r²SCAN gives HoPd2Ge2 in I4/mmm, no. 139 an electron-phonon coupling strength of 0.55, a percentage of the electron-phonon coupling constant λ from the three lowest branches of 44 %, a superconducting Tc without 4f moments of 1.1 K, a SC transition temperature including gap anisotropy in the absence of 4f moments of 1.2 K, a McMillan superconducting critical temperature in the absence of 4f moments of 1.3 K and a superconducting transition temperature from the Allen–Dynes equation without 4f moments of 1.3 K. PBEsol+SOC predicts that Hf2N in P-3m1 has an electron-phonon coupling strength of 0.62, a percentage of the electron-phonon coupling constant λ from the three lowest branches of 56 %, a superconducting transition temperature of 3.2 K, an anisotropic Tc of 4.0 K, a critical temperature Tc estimated with McMillan's equation of 3.7 K and a critical temperature Tc estimated with the Allen–Dynes equation of 3.8 K. r²SCAN predicts that BaZn5 in Cmcm, no. 63 has an electron-phonon coupling strength of 0.45, a percentage of the electron-phonon coupling constant λ from the three lowest branches of 19 %, a superconducting transition temperature of 0.45 K, an anisotropic Tc of 0.47 K, a critical temperature Tc estimated with McMillan's equation of 0.52 K and a critical temperature Tc estimated with the Allen–Dynes equation of 0.53 K. PBEsol+SOC predicts that Li2CdSn in Fm-3m, no. 225 has an electron-phonon coupling strength of 0.68, a percentage of the electron-phonon coupling constant λ from the three lowest branches of 64 %, a superconducting transition temperature of 1.9 K, an anisotropic Tc of 2.0 K, a critical temperature Tc estimated with McMillan's equation of 2.2 K and a critical temperature Tc estimated with the Allen–Dynes equation of 2.3 K. In the lab, SrPtGe3 (I4mm) shows a superconducting temperature of 1 K (BaNiSn3 type, polycrystal, resistivity). r²SCAN gives SrPtGe3 in I4mm an electron-phonon coupling strength of 0.44, a percentage of the electron-phonon coupling constant λ from the three lowest branches of 28 %, a superconducting transition temperature of 0.48 K, an anisotropic Tc of 0.51 K, a critical temperature Tc estimated with McMillan's equation of 0.56 K and a critical temperature Tc estimated with the Allen–Dynes equation of 0.57 K. r²SCAN gives Nb3Au2 in I4/mmm, no. 139 an electron-phonon coupling strength of 0.49, a percentage of the electron-phonon coupling constant λ from the three lowest branches of 25 %, a superconducting transition temperature of 1.1 K, an anisotropic Tc of 1.3 K, a critical temperature Tc estimated with McMillan's equation of 1.2 K and a critical temperature Tc estimated with the Allen–Dynes equation of 1.3 K. GGA-PBEsol predicts that UFe4Al8 in I4/mmm, no. 139 has an electron-phonon coupling strength in the minority spin channel of 0.25 and a λtr (minority spin) of 0.24. r²SCAN gives Nb3Al3C in Fd-3m, no. 227 an electron-phonon coupling strength of 0.53, a percentage of the electron-phonon coupling constant λ from the three lowest branches of 5 %, a superconducting transition temperature of 2.3 K, an anisotropic Tc of 2.7 K, a critical temperature Tc estimated with McMillan's equation of 2.5 K and a critical temperature Tc estimated with the Allen–Dynes equation of 2.6 K. PBEsol+SOC predicts that SrLaPt2As2 in P-3m1 has an electron-phonon coupling strength of 0.33, a percentage of the electron-phonon coupling constant λ from the three lowest branches of 29 %, a superconducting transition temperature of 0.00 K, an anisotropic Tc of 0.00 K, a renormalized Sommerfeld coefficient γ0(1 + λep) of 5.3 mJ/(K² mol of formula units) and a density of states at the Fermi level for both spins of 0.28 per eV per atom. PBEsol+SOC predicts that BaSc2Sb2O in P4/mmm, no. 123 has an electron-phonon coupling strength of 0.20, a percentage of the electron-phonon coupling constant λ from the three lowest branches of 14 %, a superconducting transition temperature of 0.00 K, an anisotropic Tc of 0.00 K, a renormalized Sommerfeld coefficient γ0(1 + λep) of 3.7 mJ/(K² mol of formula units) and a density of states at the Fermi level for both spins of 0.22 per eV per atom. GGA-PBEsol gives MnCoAl2 in P4/mmm, no. 123 an electron-phonon coupling strength in the minority spin channel of 0.24 and a λtr (minority spin) of 0.29. r²SCAN gives gamma-Cu5Zn8 an electron-phonon coupling strength of 0.20, a percentage of the electron-phonon coupling constant λ from the three lowest branches of 15 %, a superconducting transition temperature of 0.00 K, an anisotropic Tc of 0.00 K, a renormalized Sommerfeld coefficient γ0(1 + λep) of 5.1 mJ/(K² mol of formula units) and a density of states at the Fermi level for both spins of 0.14 per eV per atom. r²SCAN predicts that Heusler LiNi2Ge has an electron-phonon coupling strength of 0.36, a percentage of the electron-phonon coupling constant λ from the three lowest branches of 60 %, a superconducting transition temperature of 0.00 K, an anisotropic Tc of 0.19 K, a renormalized Sommerfeld coefficient γ0(1 + λep) of 7.5 mJ/(K² mol of formula units) and a density of states at the Fermi level for both spins of 0.59 per eV per atom. r²SCAN gives ZrTi2Ga4 in I4/mmm, no. 139 an electron-phonon coupling strength of 0.44, a percentage of the electron-phonon coupling constant λ from the three lowest branches of 34 %, a superconducting transition temperature of 0.57 K, an anisotropic Tc of 0.69 K, a critical temperature Tc estimated with McMillan's equation of 0.67 K and a critical temperature Tc estimated with the Allen–Dynes equation of 0.68 K. r²SCAN predicts that Zr2Si in I4/mcm, no. 140 has an electron-phonon coupling strength of 0.23, a percentage of the electron-phonon coupling constant λ from the three lowest branches of 18 %, a superconducting transition temperature of 0.00 K, an anisotropic Tc of 0.00 K, a renormalized Sommerfeld coefficient γ0(1 + λep) of 3.8 mJ/(K² mol of formula units) and a density of states at the Fermi level for both spins of 0.43 per eV per atom. As measured, BaNi2P2 (I4/mmm) has a superconducting temperature of 2.5 K (by dc magnetisation, on a polycrystal). r²SCAN predicts that BaNi2P2 in I4/mmm, no. 139 has an electron-phonon coupling strength of 0.65, a percentage of the electron-phonon coupling constant λ from the three lowest branches of 24 %, a superconducting transition temperature of 3.4 K, an anisotropic Tc of 3.7 K, a critical temperature Tc estimated with McMillan's equation of 3.8 K and a critical temperature Tc estimated with the Allen–Dynes equation of 4.0 K.